Computed values

| Compound | Space group | Case | Theory | Remark | Calculated bandgap [eV] | experiment |
|---|---|---|---|---|---|---|
| Nb2MoGe6 | C222, no. 21 | (001) slab, 6.7 Å thick | PBEsol+DMFT | - | 0.00 | - |
| PdAgF4 | C2/m, no. 12 | - | DFT-PBEsol | - | 0.00 | - |
| Ca6IrAg5 | Cmmm | (100) surface, 7.6 Å film | hybrid DFT (HSE06) | - | 0.00 | - |
| wolframite-type ZnWO4 | - | - | DD-RSH-CAM | - | 5.37 | - |
| SrSc2SnO6 | R3, no. 146 | - | hybrid DFT (HSE06) | - | 5.67 | - |
| SrCo2Sb2 | I4/mmm, no. 139 | (101) slab, 12.0 Å thick | hybrid DFT (HSE06) | - | 0.00 | - |
| alpha-OsP4 | - | (010) slab, 14.0 Å thick | MVS | - | 0.83 | bulk OsP4 (r, CdP4 type, P21/c): band gap = 0.4 eV (powder, 300 to 500 K, thermal gap, twice the resistivity activation energy, resistivity vs temperature) |
| BaSrMgS2I2 | I4mm, no. 107 | - | DFT-PBEsol | - | 2.23 | - |
| RbKSe5 | Cm, no. 8 | (010) slab, 12.6 Å thick | hybrid DFT (HSE06) | - | 1.62 | - |
| SrTeH2F4 | P-1, no. 2 | - | TASK | - | 3.21 | - |
| PtPdZn4 | C2/m, no. 12 | (110) slab, 13.4 Å thick | hybrid DFT (HSE06) | - | 0.00 | - |
| Ba2SiO4 | P21/m | (010) surface, 8.5 Å film | hybrid DFT (HSE06) | - | 4.64 | - |
| CaInAs | P4/nmm, no. 129 | - | HSE12 | - | 0.00 | - |
| GeS | P3m1, no. 156 | ultrathin sheet, 2-layer slab | hybrid DFT (HSE06) | - | 1.90 | GeS (Pnma): band gap = 1.6 eV (nanostructure, 60 layers, absorption edge) |
| PtAg2 | P2/m, no. 10 | - | hybrid DFT (HSE06) | - | 0.00 | - |
| SrAu2AgZn2 | P-3m1, no. 164 | - | hybrid DFT (HSE06) | - | 0.00 | - |
| Fe2Co3 | - | (0001)-oriented slab, film thickness ~8 Å, {111}-oriented with respect to the parent cubic axes, Mn in place of the outermost Co | PBEsol+DMFT | - | 0.00 | - |
| HfNbCrN3 | C2/m | - | HISS | not the ground state | 0.00 | - |
| Ca2PdAu | Fm-3m, no. 225 | (110) slab, 7.5 Å thick | HISS+SOC | - | 0.00 | - |
| LuCuSi | P63/mmc | (11-20) surface, 4.1 Å film | hybrid DFT (HSE06) | - | 0.58 | - |
| Cu4Al | - | (110) film, about 12 Å thick ({210} on the underlying cubic axes), with Ir for the outermost Cu | hybrid DFT (HSE06) | - | 0.00 | - |
| AsSb4P | Cm, no. 8 | - | r2SCAN+D3(BJ) | - | 0.28 | - |
| SrMnIrP2 | I-4m2 | (100) surface, 5.9 Å film | DFT-PBEsol | - | 0.00 | - |
| CsNa2I3 | C2/m, no. 12 | - | hybrid DFT (HSE06) | - | 4.45 | - |